At the HSEsol level, a (010)-oriented Cu2SiSeTe2 surface (Cmc21) (film thickness 10.5 Å) shows an ionization potential (IP) of 5.30 eV.
According to DFT-PBEsol, ullmannite (NiSbS) has a volume per atom of 16.7 Å3/atom. Experimentally, it has a volume of 16.95 Å³/atom (diffraction).
At the DFT (LDA) level, CaYAgTe3 (Cmcm) (remark: doubtful: it includes the strain energy of another functional's geometry) shows an E_form of -1.14 eV/atom.
According to DFT-r2SCAN, a (11-20)-oriented SrBaNCl surface (R3m) (film thickness 15.7 Å) has an ionization potential (IP) of 2.39 eV.
According to HSE06+D3(BJ), a sheet of VSnSe4 (C2/m) (1 layer) has a maximum spin magnetic moment on a single atom of 1.598 μ_B.
According to rVV10, MnCr2O8 (P-3) (remark: doubtful) has a mh* (harmonic average over directions) of 6.285 m_e.
According to WC, a (100)-oriented AlAuNb surface (I4mm) (film thickness 8.9 Å) has an E_vac − EF of 4.01 eV.
According to DFT-r2SCAN, a Zn-for-Pt substitution in skutterudite Pt4ThGe12 (1/8 substitution) has an a of 8.632 Å, a ⟨d⟩ from the doped site to its 6 NNs of 2.531 Å and a change in average atomic volume of 0.162 %.